Simulation summary

At the PET-OMAD-S (machine-learned potential) level, tetragonal SnSi₂Ge₃ (I4̄m2, No. 119) (under biaxial strain of +1.5% in the (001) plane) shows a volume of 24 Å³/atom.
According to PBEsol, MgTe (P6422) has an energy relative to the wurtzite structure of 64.78 meV/atom.
At the PBEsol level, monoclinic Al₆PAs₂Sb₃ (Pm, No. 6) shows a mean distance from the Al site to its 4 nearest neighbours of 2.549 Å.
At the r2SCAN+rVV10 level, orthorhombic InB₃N₃Sb (Pmm2, No. 25) shows a density of states within about 0.2 eV of the Fermi level of 0.162 states/eV per atom.
According to CHGNet 0.3.0 (machine-learned potential), Sr2AlVO6 (Fm-3m) (remark: without LO-TO splitting) has a highest zone-center phonon frequency of 646 cm-1.
According to PBE0, marcasite ferrous disulfide (ε_[001] = +0.8%, uniaxial) has a theoretical smallest direct gap of 3.409 eV.
According to PBEsol, Ni3Ag (Fm-3m) has a density of states within about 0.2 eV of the Fermi level of 1.634 states/eV per atom, a mean Fermi velocity of 1.771 10⁵ m/s, a spin polarisation near the Fermi level of -76.88 % and a largest spin moment on one atom of 0.634 μB.
At the PBEsol level, rhombohedral Bi₂FeAlO₆ (R3, No. 146) (ε_[0001] = -0.5%, uniaxial) (remark: not the ground state) shows a lattice constant a of 5.478 Å, a lattice constant c of 13.49 Å, a density of 8.480 g/cm³, a mean distance to the nearest neighbour of 1.997 Å, a shortest distance from Al to its first shell of neighbours of 1.884 Å and a longest distance from Al to its first shell of neighbours of 1.970 Å.
At the PBE level, rhombohedral HfNb₂VC₄ (R3m, No. 160) (+1% (0001) biaxial strain, out-of-plane dimension fixed) shows a mean distance to the nearest neighbour of 2.220 Å, a shortest distance from Nb to its first shell of neighbours of 2.237 Å and a longest distance from Nb to its first shell of neighbours of 2.258 Å.
At the PBEsol level, cubic Ce₃Tl (Pm3̄m, No. 221) (+3% (001) biaxial strain, out-of-plane dimension fixed) shows a net magnetic moment of 0.7 μB/atom.
At the r2SCAN level, monoclinic CdFeF₅ (P2₁/c, No. 14) shows a largest spin moment on one atom of 4.270 μB.
According to MACE-MPA-0 (machine-learned potential), hexagonal Ti₃Co₃Ge₂Si (P6̄, No. 174) (under biaxial strain of +0.75% in the (101̄0) plane) has an energy relative to the unstrained cell of 1.182 meV/atom and a mean in-plane stress, positive in tension of 1.839 GPa.
At the HSE06 level, tetragonal ordered InP₀.₅As₀.₅ (P4̄m2, No. 115) shows a theoretical smallest direct gap of 0.425 eV.
At the rVV10 level, GeBi2Sb2Se7 (P3m1) (+0.5% biaxial strain in the (0001) plane) shows a volume of 28 Å³/atom.
At the PBE level, cubic VO₂ (vanadium(IV) oxide) (Fm3̄m, No. 225) (under an applied pressure of 3 GPa) shows a density of states within about 0.2 eV of the Fermi level of 0.677 states/eV per atom, a mean Fermi velocity of 1.420 10⁵ m/s, a spin polarisation near the Fermi level of 100 %, a largest spin moment on one atom of 1.122 μB and an enthalpy relative to the anatase structure of 257.9 meV/atom.
At the LDA level, orthorhombic AgAlOSe (Pmm2, No. 25) shows a density of states within about 0.2 eV of the Fermi level of 0.127 states/eV per atom.
As measured, NbN (phase not stated) has a formation enthalpy of -237.42 kJ/mol, or -1.2304 eV/atom (298 K). At the revPBE level, hexagonal NbN (niobium(III) nitride) (P6₃mc, No. 186) (remark: doubtful: it includes the strain energy of another functional's geometry) shows a formation energy of -0.7 eV/atom.
According to LDA, tetragonal HfGeO₄ (hafnium germanate) (P4̄m2, No. 115) (remark: doubtful) has a hole mass (harmonic mean over directions) of 1.657 m_e.
At the revPBE level, tetragonal RbSr₃AsSe₂ (P4/mmm, No. 123) (-3% (001) biaxial strain, out-of-plane dimension fixed) shows a theoretical band gap of 0.0 eV.
At the rVV10 level, trigonal MoSTe (P3m1, No. 156) (under biaxial strain of +1% in the (0001) plane) shows a strain normal to the (0001) plane of -0.494 %.
According to r2SCAN, ScAlO3 (R-3c) has a theoretical smallest direct gap of 4.510 eV.
According to PBEsol, Ca2TeSe (P4/nmm) has a formation energy of -1.8 eV/atom.
According to SevenNet-0 (machine-learned potential), MgZnSnO4 (Imma) (+1% biaxial strain in the (001) plane) has an energy relative to the unstrained cell of 1.110 meV/atom and a mean in-plane stress, positive in tension of 1.450 GPa.
At the HSE06@PBE level, trigonal HfSi₄C₅ (P3m1, No. 156) shows a theoretical smallest direct gap of 1.866 eV.
According to PBEsol, a two-dimensional crystal of SnZnTe₂ (biaxial in-plane strain ε = +1.5%) has a mean electron effective mass of 0.31 m_e.
Measurements on IrTe2 (P-3m1) find a plasma energy of 4.84 eV (roughly, in the basal plane, at 300 K, by optical reflectance, on a single crystal) and a plasma energy of 4.84 eV (single crystal, in the basal plane, 300 K, reflectance). According to PBEsol, trigonal IrTe₂ (iridium ditelluride) (P3̄m1, No. 164) has a density of states within about 0.2 eV of the Fermi level of 0.570 states/eV per atom, a Drude plasma energy (mean over directions) of 5.173 eV, a Drude plasma energy (in the basal plane) of 5.611 eV, a Drude plasma energy (along c) of 4.162 eV, a resistivity times mean free path, ρλ (mean over directions) of 12.62 10⁻¹⁶ Ω m² and a resistivity times mean free path, ρλ (in the basal plane) of 10.83 10⁻¹⁶ Ω m².
When unstrained AgBr (rocksalt, Fm-3m) is measured, the shear modulus is 9 GPa. According to PBE+D3, cubic AgBr (silver monobromide) (Fm3̄m, No. 225) (constrained to the AgCl lattice) has a shear modulus (Hill average) of 13.83 GPa, a Young's modulus (Hill average) of 39.33 GPa, an elastic constant C11 of 141.7 GPa, an elastic constant C12 of 54.35 GPa and an elastic constant C44 of 4.73 GPa.
According to LAK, cubic ZrSe₂ (zirconium(IV) selenide) (Fm3̄m, No. 225) (remark: doubtful: it includes the strain energy of another functional's geometry) has a formation energy of -1.1 eV/atom.
At the LDA level, hexagonal RuNi₂Cu (P6̄m2, No. 187) shows a density of states within about 0.2 eV of the Fermi level of 1.115 states/eV per atom and a mean Fermi velocity of 3.113 10⁵ m/s.
According to HSE06, Hf2ZrO6 (Immm) has a theoretical smallest direct gap of 5.215 eV.
At the PET-MAD-S 1.6 (machine-learned potential) level, stannite-type copper zinc tin selenide (+1.5% (100) biaxial strain, out-of-plane dimension fixed) shows a lowest optical phonon at the zone centre (negative if imaginary) of 62.93 cm⁻¹.
At the PET-MAD-S 1.6 (machine-learned potential) level, fluorite-type CoSi2 (Fm-3m) (remark: without LO-TO splitting) shows a highest zone-center phonon frequency of 305 cm-1.